* MgCdSn2P4 (#82): r²SCAN+rVV10 theoretical bandgap 1.35 eV
* Sr3Ni4 (#12): r²SCAN+rVV10 theoretical bandgap 0.00 eV
* Zr5Te6 (P63/mmc): r²SCAN+rVV10 theoretical bandgap 0.00 eV
* FeAlN2 (#122): r2SCAN meta-GGA theoretical bandgap 1.77 eV
* Ga15PbSnSb15 (R3m): r²SCAN+rVV10 theoretical bandgap 0.22 eV
* BiCu2SbS4 (#26): HSE06 hybrid DFT theoretical bandgap 1.43 eV
* AlGe2Se (#164): G0W0 with spin-orbit coupling theoretical bandgap 1.07 eV
* MgTa2O6 (P321): HSE06 hybrid DFT theoretical bandgap 5.14 eV; vs experiment: MgTa2O6 (P42/mnm): band gap 4.28 eV (absorption edge in optical transmission)
* In2GaAlP4 (#17): HSE06 hybrid DFT theoretical bandgap 2.30 eV; vs experiment: Al0.25Ga0.25In0.5P (alloy, F-43m): band gap 2.25 eV (disordered alloy, at direct-indirect crossover composition)
* La27BiAs26 (Pm-3m): r²SCAN+rVV10 theoretical bandgap 0.00 eV
* Ta5Rh29Pt6 (#187): DFT (PBEsol) theoretical bandgap 0.00 eV
* Pt3GeO8 (C2/m): an optimally tuned hybrid with spin-orbit coupling theoretical bandgap 1.85 eV